Simulation summary

1. Sc2InAlO6 (R3): SevenNet-l3i5 (machine-learned potential) atomic volume 11.3 A^3/atom
2. SrCaZr<sub>2</sub>O<sub>6</sub> (strontium calcium zirconium oxide) (P4/mmm, no. 123): GGA-PBE atomic volume 14.3 A^3/atom
3. Ti (Fm-3m), +0.8% uniaxial strain along [110]: GGA-PBEsol atomic volume 16.7 A^3/atom; vs experimental value: unstrained Ti (P63/mmc): volume 17.64 Å³/atom (diffraction)
4. AsKTe<sub>2</sub> (P4/mbm, no. 127): GGA-PBEsol atomic volume 31.5 A^3/atom
5. Ge<sub>3</sub>Si<sub>3</sub>Sn<sub>2</sub> (Cm, no. 8): GFN1-xTB (tight binding) atomic volume 25.0 A^3/atom
6. SiTa (I-4m2): PET-OMat-S (machine-learned potential) atomic volume 16.8 A^3/atom
7. SrPbTi<sub>2</sub>O<sub>6</sub> (strontium lead titanium oxide) (P4/mmm, no. 123), under biaxial strain of +2% in the (001) plane: GGA-PBE atomic volume 12.7 A^3/atom
8. Hf2NTe (Pmm2): GGA-PBE atomic volume 18.1 A^3/atom
9. MnTe (P63/mmc), -0.5% biaxial strain in the (0001) plane: GGA-PBEsol atomic volume 21.0 A^3/atom; vs experimental value: unstrained MnTe (Fm-3m): volume 26.73 Å³/atom (diffraction)
10. Mg8S7Se (P3m1), +1% uniaxial strain along [0001]: PET-OMat-S (machine-learned potential) atomic volume 23.7 A^3/atom
11. HfWO<sub>4</sub> (hafnium tungsten oxide) (P2<sub>1</sub>, no. 4): GGA-PBEsol atomic volume 10.8 A^3/atom
12. Pd<sub>5</sub>AuSn<sub>2</sub> intermetallic (Amm2, no. 38): SevenNet-0 (machine-learned potential) atomic volume 17.0 A^3/atom